Simulation summary

According to PBE, α-alane (aluminum trihydride) (uniaxially strained by +2% along [0001], zero transverse strain) has a strain-induced change in total energy of 1.007 meV atom⁻¹ and a σ (uniaxial, tension positive) of 2.224 GPa. When unstrained LaAlO3 (Pm-3m) is measured, the volume is 11.11 Å³/atom (diffraction). At the PBEsol level, cubic lanthanum aluminium oxide (biaxially strained by +1.5% in the (111) plane) shows a mean atomic volume of 11.1 Å³ per atom. At the PBEsol level, rhombohedral ordered Sc₀.₄In₀.₂Al₀.₄N (#166) (biaxially strained by +3% in the (0001) plane) shows a computed minimum direct band gap of 1.810 eV. According to PBE, alpha-cristobalite silicon(IV) oxide (uniaxially strained by +2% along [110], zero transverse strain) has a strain-induced change in total energy of 0.849 meV atom⁻¹ and a σ (uniaxial, tension positive) of 1.133 GPa. According to PBE, monoclinic Hg₂YKCl₈ (#8) (remark: doubtful) has a mh* (harmonic average over directions) of 5.714 m₀. According to PET-OMat-S (machine-learned potential), monoclinic VTa₃O₁₀ (#6) (uniaxial [010] strain of -2%) has a strain-induced change in total energy of 3.930 meV atom⁻¹ and a σ (uniaxial, tension positive) of -4.528 GPa. At the PET-OMat-S+D3(BJ) (machine-learned potential) level, trigonal ordered AlTe₀.₂₅Se₀.₂₅S₀.₅ (#156) shows a bulk modulus B of 30 GPa. According to LDA, B20 CoGe (P213) has a mean atomic volume of 11.6 Å³ per atom.